GGA-PBEsol gives CoCu₂Se₄Sn [Fmm2, No. 42] a volume of 21.8 Å³ per atom. In experiments on CoCu2Se4Sn (I-42m), the volume is 22.72 Å³/atom (diffraction).

MACE-MPA-0 (machine-learned potential) gives Co₄Fe₃Pt [Cmmm, No. 65] a volume of 12.2 Å³ per atom.

r²SCAN+rVV10 predicts that PbS₂Se₂Ti [P3m1, No. 156] has a density of states within about 0.2 eV of the Fermi level of 0.201 states/eV per atom.

LDA predicts that Ge₃Si [P6̄m2, No. 187] (ε_[0001] = +1%, uniaxial) (remark: without LO-TO splitting) has a highest zone-center phonon frequency of 456 cm⁻¹.

HSE predicts that F₂Fe [P4₂/mnm, No. 136] (using the CoF₂ cell parameters) has a largest spin moment on one atom of 3.738 μB. In the lab, unstrained F2Fe (P42/mnm) shows an ordered moment of 4 μB (for Fe, 23 K).

GGA-PBE gives a 2D slab of PtS₃SeSn (uniaxial strain of +1.5% parallel to the shortest primitive vector) an energy relative to the unstrained cell of 1.886 meV/atom and a uniaxial stress, positive in tension of 1.059 N/m.

GGA-PBE gives AlGaHf₄ [I422, No. 97] a lattice constant a of 6.778 Å, a lattice constant c of 5.283 Å, a density of 11.09 g/cm³ and a mean distance to the nearest neighbour of 2.808 Å.

LDA gives In₂O [Pn3̄m, No. 224] a density of states within about 0.2 eV of the Fermi level of 0.531 states/eV per atom.

rigid-ion Morse (force field) predicts that BaSrZr2O6 [Pmm2] (remark: doubtful) has a volume of 14.6 Å³ per atom.

r²SCAN gives AsBi₃SeTe₅ [Cm, No. 8] (using the Bi₃SbSeTe₅ cell parameters) a mean distance to the nearest neighbour of 2.944 Å and a mean distance from the As site to its 6 nearest neighbours of 3.022 Å.

r²SCAN predicts that Ge₂SSe [R3̄m, No. 166] has a formation energy of -0.14 eV per atom.

GGA-PBE gives IrSi₈Ti₄W₃ [Pm, No. 6] (ε_[010] = +2%, uniaxial) a density of states within about 0.4 eV of the Fermi level of 0.597 states/eV per atom.

WC predicts that Ge₃Ni₂ [P3̄m1, No. 164] has a density of states within about 0.2 eV of the Fermi level of 0.549 states/eV per atom.

PW91 gives Mo₃NbTa [Cm, No. 8] (remark: doubtful: it includes the strain energy of another functional's geometry) a formation energy of -0.11 eV per atom.

r²SCAN predicts that LaBi2FeO6 [R3] has a formation energy of -1.92 eV per atom.

PET-MAD-S 1.6+D3(BJ) (machine-learned potential) predicts that gray selenium (Se) (ε_[112̄0] = +1.6%, uniaxial) (remark: doubtful: it relaxed to a cell whose proportions differ from the given one's by over 8%) has an energy relative to the unstrained cell of 0.160 meV/atom and a uniaxial stress, positive in tension of 0.115 GPa.

GGA-PBE gives Al₂Ga₃Sb₅ [Imm2, No. 44] (remark: doubtful) a mean electron effective mass of 0.04 electron masses.

GGA-PBEsol predicts that CdHgSTe [P3m1, No. 156] (-1% equibiaxial strain in (0001)) (remark: without LO-TO splitting) has a highest zone-center phonon frequency of 259 cm⁻¹.

GGA-PBE predicts that a 2D slab of GaTe (using the GaSe cell parameters) has an electron affinity of 3.68 eV.

MACE-MPA-0 (machine-learned potential) predicts that a 2D slab of In₂SSe has a lowest optical phonon at the zone centre (negative if imaginary) of 42.72 cm⁻¹.

r²SCAN gives CGeSi₂ [I4̄2d, No. 122] (ε_biax = +2% in the (001) plane, all other strains zero) a hole mass (harmonic mean over directions) of 0.439 m_e and a mean in-plane stress, positive in tension of 5.931 GPa.

r²SCAN predicts that AlN₂Sc [P4/mmm, No. 123] has a mean electron effective mass of 0.28 electron masses.

GGA-PBE predicts that Na2BiSbO4 [C2] (C2 order with 67% unlike pairs) has a formation energy of -1.41 eV per atom.

Tersoff (force field) gives B3 OZn (ε_biax = -1.5% in the (111) plane, all other strains zero) a lowest optical phonon at the zone centre (negative if imaginary) of 686.5 cm⁻¹.

GGA-PBE gives Cd₃MgSe₄ [Amm2, No. 38] (using the MgCd₃S₄ cell parameters) (remark: without LO-TO splitting) a highest zone-center phonon frequency of 333 cm⁻¹.

PET-OMat-S (machine-learned potential) predicts that BrClK₂ [R3̄m, No. 166] (+1.5% equibiaxial strain in (0001)) (remark: without LO-TO splitting) has a highest zone-center phonon frequency of 134 cm⁻¹.

SevenNet-0 (machine-learned potential) gives cubic SrVO3 [Pm-3m] (-2.4% biaxial strain in the (110) plane) a volume of 11.7 Å³ per atom. Experimentally, unstrained SrVO3 (Pm-3m) has a volume of 11.33 Å³/atom (diffraction).

PET-OMAD-S (machine-learned potential) gives Hf₃N₅Ti₂ [R3̄m, No. 166] (ε_[0001] = +1%, uniaxial) a volume of 10.6 Å³ per atom.

GGA-PBEsol gives AlC₂Ta₃ MAX phase a density of states within about 0.4 eV of the Fermi level of 0.195 states/eV per atom.

GGA-PBE gives WPI [P-6m2] (at 8 GPa) a calculated band gap of 0.00 eV.

WC gives Ta8Nb2C5 [C2/m] (remark: doubtful: it includes the strain energy of another functional's geometry) a formation energy of -0.64 eV per atom.

PW91 gives GaInO₆Sc₂ [R3, No. 146] (+1% equibiaxial strain in (0001)) (remark: doubtful) a hole mass (harmonic mean over directions) of 2.671 m_e.